Simulation summary

Formula	Symmetry	Case	Method	Remark	Result	lab value
ordered CdGe₀.₅Si₀.₅N₂	I4̄, #82	-	GAM	-	G_VRH 80.27 GPa; E_VRH 202.7 GPa; second-order elastic constant C11 239.2 GPa; second-order elastic constant C12 86.97 GPa; second-order elastic constant C13 114.6 GPa	-
Li3NbO4	I4/mmm	+0.75% biaxial strain in the (110) plane	r2SCAN+D3(BJ)-ATM	without LO-TO splitting	highest phonon wavenumber at q = 0 (without LO–TO splitting) 698 cm⁻¹	-
α-VIr	-	-	HSE06 hybrid DFT	-	V/N 13.4 Å³ per atom	volume = 13.67 Å³/atom (diffraction)
CsNaTa2O6	Fm-3m	-	MGGAC	doubtful	hole effective mass m_h* harmonically averaged over directions 1.514 m_0	-
Cu3 S4 Zr1	P4̄3m, #215	-	DFT (PBEsol)	-	room-temperature resistivity 111.6 μΩ-cm	-
Cs3KAuI2Cl	Pm	-	DFT (PBEsol)	doubtful	conduction-band effective mass 0.64 m_0	-
LiCd2Ti6C3	Cm	-	vdW-DF-C09	doubtful: it includes the strain energy of another functional's geometry	E_f -0.58 eV atom⁻¹	-
L12 Ni3Sn	Pm-3m	+1.5% biaxial strain in the (001) plane	PET-MAD-S 1.6 (machine-learned potential)	without LO-TO splitting	highest phonon wavenumber at q = 0 (without LO–TO splitting) 248 cm⁻¹	-
RuCo2Ga	Fm-3m	-	SOGGA	-	calculated energy band gap 0.00 eV	-
Hf3TiC4	Pmmm	-	DFT-LDA	doubtful: it includes the strain energy of another functional's geometry	E_f -0.94 eV atom⁻¹	-
C2 Nb1 Ti1	R3m, #160	-	HSE12s+SOC	-	DOS within ~0.2 eV of E_F 0.385 states/eV per atom; mean magnitude of the group velocity on the Fermi surface 4.001 10⁵ m/s	-
Mo1 Se8 Ti1 W2	P3m1, #156	-	vdW-DF-cx	doubtful: it includes the strain energy of another functional's geometry	E_f -0.71 eV atom⁻¹	-